Calculated properties

Within TM, Ag2AuPd [P-3m1, #164] is found to have an average volume per atom of 19.6 Å³ per atom.

Within GGA-PBEsol, elpasolite Cs2NaYBr6 [Fm-3m] (+1.6% biaxial strain in the (001) plane, other dimensions held) is found to have a conduction-band effective mass of 1.29 m₀.

Within HSE, Ru5Rh [Cmmm, #65] is found to have a Debye temperature derived from elastic moduli of 597.2 K.

Within LDA, NiOF3 [C2/m] is found to have a calculated bandgap of 0.00 eV.

Within optB86b-vdW, In6Ag2AuPd [P2, #3] (at the lattice parameters of PdAuAg2Sn6) is found to have a density of electronic states g(E) within roughly 0.2 eV on either side of the Fermi level of 0.410 states/eV per atom.

Within LDA, Al2Ca2S5 [P-3m1, #164] is found to have a heat of formation of -1.63 eV atom⁻¹.

SnZn4Cu5 [P4/mmm, #123] was studied in r²SCAN, where its heat of formation equals 0.00 eV atom⁻¹.

B4NPAs2 [P-4m2, #115] was studied in RPA@r2SCAN, where its heat of formation equals -0.08 eV atom⁻¹.

Co7Nb2 [C2/m, #12] was studied in MACE-MPA-0 (machine-learned potential), where its compression modulus equals 236 GPa.

Within GGA-PBEsol, Al3Zn2PdY3 [P-62m, #189] is found to have a density of electronic states g(E) within roughly 0.2 eV on either side of the Fermi level of 0.684 states/eV per atom.

Within r²SCAN, titanium monoboride (TiB) [Pnma, #62] (ε_[100] = +3%, uniaxial) is found to have an average volume per atom of 10.8 Å³ per atom. In experiments on unstrained TiB (Pnma), the volume is 10.67 Å³/atom (diffraction).

Li2CdTe2 [P21/m] (at 1 GPa) was studied in PBE0, where its calculated smallest direct gap equals 2.183 eV.